PbHg3ZnTe5 (No. 160) was studied in PBE0, where its volume equals 36.2 Å³ per atom.
Within SOGGA, AgPSe (No. 62) is found to have a volume of 21.6 Å³ per atom.
Within r²SCAN+rVV10, sodium gallate (No. 166) (ε_biax = +2% in the (0001) plane) is found to have a volume of 10.4 Å³ per atom. Experiment gives unstrained NaGaO2 (Pna21) a volume of 13.12 Å³/atom (diffraction).
MgZr3N (Pmmm) (at 12 GPa) was studied in GGA-PBEsol, where its volume equals 16.9 Å³ per atom.
TiPd3 (No. 139) was studied in r²SCAN, where its volume equals 14.8 Å³ per atom. In the lab, TiPd3 (Pm-3m) shows a volume of 13.94 Å³/atom (diffraction).
Within HSE, CaPtGaAl2 (I4mm) is found to have a volume of 19.4 Å³ per atom.
Pb2Fe2OS2F2 (No. 139) (pressurized to 4 GPa) was studied in GGA-PBEsol, where its volume equals 14.9 Å³ per atom.
Within PET-MAD-S 1.6 (machine-learned potential), PbGe3Si (No. 44) (uniaxial strain ε = +1.5% along [010]) is found to have a volume of 25.9 Å³ per atom.